Within PBEsol+D3(BJ), zinc-blende InSb (F-43m) is found to have an isotropic shear modulus μ (Hill approximation) of 20.32 GPa, a Young's modulus E in the Hill approximation of 53.36 GPa, an elastic stiffness coefficient c11 of 65.21 GPa, an elastic stiffness coefficient c12 of 38.74 GPa, an elastic stiffness coefficient c44 of 27.08 GPa and a Poisson's ratio ν_H in the Hill approximation of 0.313. Experimentally, it has a shear modulus of 24.2 GPa (zincblende, isotropic polycrystal average), a Young's modulus of 61.9 GPa (zincblende, isotropic polycrystal average), a C11 of 67.2 GPa (ZnS type, single crystal, adiabatic), a C12 of 36.7 GPa (zincblende, 298 K), a C44 of 30.2 GPa (ZnS type, single crystal, adiabatic) and a Poisson's ratio of 0.298 (isotropic average of measured elastic constants).

Within MACE-MPA-0 (machine-learned potential), Ga2Al2Sb3As (R3m) is found to have an isotropic shear modulus μ (Hill approximation) of 25.90 GPa, a Young's modulus E in the Hill approximation of 66.63 GPa, an elastic stiffness coefficient c11 of 91.47 GPa, an elastic stiffness coefficient c12 of 34.45 GPa, an elastic stiffness coefficient c13 of 28.94 GPa and an elastic stiffness coefficient c33 of 100.5 GPa.

Within DFT (PBE), SnSi3 (P-4m2) is found to have an isotropic shear modulus μ (Hill approximation) of 46.79 GPa, a Young's modulus E in the Hill approximation of 114.8 GPa, an elastic stiffness coefficient c11 of 139.6 GPa, an elastic stiffness coefficient c12 of 23.80 GPa and an elastic stiffness coefficient c13 of 46.36 GPa.

Within PET-OMat-S (machine-learned potential), LiPtIn2 (Fm-3m) is found to have an isotropic shear modulus μ (Hill approximation) of 29.97 GPa, a Young's modulus E in the Hill approximation of 80.38 GPa, an elastic stiffness coefficient c11 of 101.0 GPa, an elastic stiffness coefficient c12 of 75.90 GPa, an elastic stiffness coefficient c44 of 52.94 GPa and a Poisson's ratio ν_H in the Hill approximation of 0.341.

Within DFT (PBE), NaScPBr (R3m) is found to have an isotropic shear modulus μ (Hill approximation) of 19.27 GPa, a Young's modulus E in the Hill approximation of 48.92 GPa, an elastic stiffness coefficient c11 of 77.12 GPa, an elastic stiffness coefficient c12 of 26.68 GPa and an elastic stiffness coefficient c13 of 16.83 GPa.

CsCl-type RuSi (Pm-3m) was studied in r2SCAN meta-GGA, where its isotropic shear modulus μ (Hill approximation) equals 115.9 GPa, its Young's modulus E in the Hill approximation equals 306.1 GPa, its elastic stiffness coefficient c11 equals 549.6 GPa, its elastic stiffness coefficient c12 equals 151.7 GPa, its elastic stiffness coefficient c44 equals 79.41 GPa and its Poisson's ratio ν_H in the Hill approximation equals 0.321.

Within PET-MAD-S 1.6 (machine-learned potential), CaSrBi (Imm2) is found to have an isotropic shear modulus μ (Hill approximation) of 22.30 GPa, a Young's modulus E in the Hill approximation of 53.10 GPa, a Poisson's ratio ν_H in the Hill approximation of 0.190, a speed of sound (longitudinal, polycrystalline) of 3.366 km s⁻¹, a shear sound speed (polycrystalline) of 2.081 km s⁻¹ and a θ_D^el of 206.6 K.

Within DFT (PBEsol), hexagonal diamond Sn (P63/mmc) is found to have an isotropic shear modulus μ (Hill approximation) of 22.89 GPa, a Young's modulus E in the Hill approximation of 58.19 GPa, an elastic stiffness coefficient c11 of 75.96 GPa, an elastic stiffness coefficient c12 of 29.34 GPa, an elastic stiffness coefficient c13 of 20.63 GPa and an elastic stiffness coefficient c33 of 88.16 GPa. In the lab, Sn (tetragonal (white tin), I41/amd) shows a Young's modulus of 53 GPa. In the lab, Sn (β (tetragonal), I41/amd) shows a shear modulus of 20.6 GPa.

FeCoPt2 (Fm-3m) was studied in EAM (force field) (remark: not the ground state), where its isotropic shear modulus μ (Hill approximation) equals 55.56 GPa, its Young's modulus E in the Hill approximation equals 154.8 GPa, its elastic stiffness coefficient c11 equals 270.3 GPa, its elastic stiffness coefficient c12 equals 225.0 GPa, its elastic stiffness coefficient c44 equals 99.73 GPa and its Poisson's ratio ν_H in the Hill approximation equals 0.393.

ScInSi2O7 (C2) was studied in MACE-MPA-0 (machine-learned potential), where its isotropic shear modulus μ (Hill approximation) equals 64.73 GPa and its Young's modulus E in the Hill approximation equals 169.8 GPa.

Within DFT (PBE), TiPtSi (F-43m) is found to have an isotropic shear modulus μ (Hill approximation) of 68.44 GPa, a Young's modulus E in the Hill approximation of 181.5 GPa, an elastic stiffness coefficient c11 of 231.4 GPa, an elastic stiffness coefficient c12 of 145.4 GPa and an elastic stiffness coefficient c44 of 93.47 GPa.

Within MACE-MPA-0 (machine-learned potential), TaCu (R-3m) is found to have an isotropic shear modulus μ (Hill approximation) of 34.09 GPa, a Young's modulus E in the Hill approximation of 94.64 GPa, an elastic stiffness coefficient c11 of 199.7 GPa, an elastic stiffness coefficient c12 of 136.0 GPa, an elastic stiffness coefficient c13 of 86.24 GPa and an elastic stiffness coefficient c33 of 251.1 GPa.

Within PET-OMat-S (machine-learned potential), NbPtNi2Si4 (Pm) is found to have an isotropic shear modulus μ (Hill approximation) of 48.65 GPa, a Young's modulus E in the Hill approximation of 132.4 GPa, a Poisson's ratio ν_H in the Hill approximation of 0.360, a speed of sound (longitudinal, polycrystalline) of 5.466 km s⁻¹, a shear sound speed (polycrystalline) of 2.553 km s⁻¹ and a θ_D^el of 351.8 K.

Within EAM (force field), MgCoAu (Amm2) (remark: doubtful: it relaxed to a cell whose proportions differ from the given one's by over 8%) is found to have an isotropic shear modulus μ (Hill approximation) of 26.14 GPa and a Young's modulus E in the Hill approximation of 73.22 GPa.

Within MACE-MPA-0 (machine-learned potential), LiMn2InTe4 (I-42m) is found to have an isotropic shear modulus μ (Hill approximation) of 10.60 GPa, a Young's modulus E in the Hill approximation of 28.49 GPa, a Poisson's ratio ν_H in the Hill approximation of 0.344, a speed of sound (longitudinal, polycrystalline) of 3.095 km s⁻¹, a shear sound speed (polycrystalline) of 1.510 km s⁻¹ and a θ_D^el of 157.2 K.

Bi2O5 (Cmmm) was studied in MACE-MPA-0 (machine-learned potential), where its isotropic shear modulus μ (Hill approximation) equals 20.38 GPa, its Young's modulus E in the Hill approximation equals 56.17 GPa, its Poisson's ratio ν_H in the Hill approximation equals 0.378, its speed of sound (longitudinal, polycrystalline) equals 3.972 km s⁻¹, its shear sound speed (polycrystalline) equals 1.758 km s⁻¹ and its θ_D^el equals 225.8 K.

Within revPBE+D3(BJ), ZnTe (F-43m) is found to have an isotropic shear modulus μ (Hill approximation) of 22.22 GPa, a Young's modulus E in the Hill approximation of 58.25 GPa, an elastic stiffness coefficient c11 of 69.61 GPa, an elastic stiffness coefficient c12 of 42.11 GPa and an elastic stiffness coefficient c44 of 30.65 GPa. Experiment gives ZnTe (F-43m) a shear modulus of 23.4 GPa, a Young's modulus of 61.1 GPa, a C11 of 71.5 GPa (cubic, single crystal, 298 K), a C12 of 40.7 GPa (cubic) and a C44 of 31.1 GPa (cubic, single crystal, 298 K).

Within PET-OMat-S (machine-learned potential), beta-Ti (remark: doubtful: the cell is unstable against strain in DFT) is found to have an isotropic shear modulus μ (Hill approximation) of 13.35 GPa, a Young's modulus E in the Hill approximation of 38.23 GPa and a Poisson's ratio ν_H in the Hill approximation of 0.432. In experiments on Ti (Im-3m), the shear modulus is 15.3 GPa (β (bcc), 1273 K, average computed from measured single-crystal constants). In experiments on Ti (P63/mmc), the Young's modulus is 115.7 GPa (isotropic) and the Poisson's ratio is 0.322 (300 K).

Within PET-OMAD-S (machine-learned potential), LaSc2N3 (P-3m1) is found to have an isotropic shear modulus μ (Hill approximation) of 77.34 GPa, a Young's modulus E in the Hill approximation of 199.4 GPa, an elastic stiffness coefficient c11 of 226.9 GPa, an elastic stiffness coefficient c12 of 109.7 GPa, an elastic stiffness coefficient c13 of 108.7 GPa and an elastic stiffness coefficient c33 of 328.3 GPa.

Within PET-OMAD-S (machine-learned potential), c-BN is found to have an isotropic shear modulus μ (Hill approximation) of 337.3 GPa, a Young's modulus E in the Hill approximation of 772.9 GPa, an elastic stiffness coefficient c11 of 708.0 GPa, an elastic stiffness coefficient c12 of 191.6 GPa, an elastic stiffness coefficient c44 of 403.3 GPa and a Poisson's ratio ν_H in the Hill approximation of 0.146. In the lab, BN (F-43m) shows a shear modulus of 399 GPa (zincblende, single crystal, Brillouin scattering), a Young's modulus of 900 GPa (cubic, polycrystal, 298 K, binderless sintered, grain size 2-12 um), a C11 of 820 GPa (cubic, 298 K), a C12 of 190 GPa, a C44 of 480 GPa and a Poisson's ratio of 0.121 (cubic, 298 K, isotropic aggregate average from single-crystal elastic constants).

Within DFT (PBEsol), LaOCl (P4/nmm) is found to have an isotropic shear modulus μ (Hill approximation) of 38.27 GPa, a Young's modulus E in the Hill approximation of 98.99 GPa, an elastic stiffness coefficient c11 of 145.1 GPa, an elastic stiffness coefficient c12 of 51.62 GPa and an elastic stiffness coefficient c13 of 57.96 GPa.

Within MACE-MPA-0 (machine-learned potential), Ga3BAs4 (P-43m) is found to have an isotropic shear modulus μ (Hill approximation) of 36.91 GPa, a Young's modulus E in the Hill approximation of 94.58 GPa, an elastic stiffness coefficient c11 of 106.2 GPa, an elastic stiffness coefficient c12 of 55.01 GPa, an elastic stiffness coefficient c44 of 47.21 GPa and a Poisson's ratio ν_H in the Hill approximation of 0.281.

Within PET-OMat-S (machine-learned potential), InGaAsBi (Pmm2) is found to have an isotropic shear modulus μ (Hill approximation) of 18.61 GPa and a Young's modulus E in the Hill approximation of 48.26 GPa.

HfTa2MoC4 (R3m) was studied in PET-MAD-S 1.6 (machine-learned potential), where its isotropic shear modulus μ (Hill approximation) equals 148.6 GPa, its Young's modulus E in the Hill approximation equals 373.4 GPa, its elastic stiffness coefficient c11 equals 448.6 GPa, its elastic stiffness coefficient c12 equals 149.1 GPa, its elastic stiffness coefficient c13 equals 178.7 GPa and its elastic stiffness coefficient c33 equals 393.8 GPa.